Computed values

Crystal & Space group & Case & Method & Remark & Mean atomic volume [Å³/atom] & experiment \\
\hline
monoclinic hexavanadium tridecaoxide (V$_6$O$_{13}$) & C2/m, no. 12 & -1.5% (001) biaxial strain & CHGNet 0.3.0 (machine-learned potential) & - & 12 & unstrained V6O13 (C2/m): volume 11.49 Å³/atom (diffraction) \\
Ge4SSe3 & Pm & +0.5% uniaxial strain along [001] & rev-vdW-DF2 & - & 23 & - \\
rhombohedral Sn$_2$Si$_2$CGe$_3$ & R3m, no. 160 & -2% (0001) biaxial strain & PET-MAD-S 1.6 (machine-learned potential) & - & 21 & - \\
tetragonal AgIn$_2$Sn$_2$ & I4mm, no. 107 & -1.5% (001) biaxial strain & r2SCAN meta-GGA & doubtful: this method may have relaxed the cell to another structure than the given one & 25 & - \\
rhombohedral VNbCO & R3m, no. 160 & - & r2SCAN meta-GGA & - & 11 & - \\
orthorhombic IrCo$_5$ & Cmmm, no. 65 & uniaxial [100] strain of -3% & DFT (PBEsol) & - & 11 & - \\
trigonal Al$_2$PAs & P3m1, no. 156 & - & PBEsol+D3(BJ) & - & 21 & - \\
trigonal Ga$_5$AlAs$_6$ & P3m1, no. 156 & - & rev-vdW-DF2 & - & 23 & - \\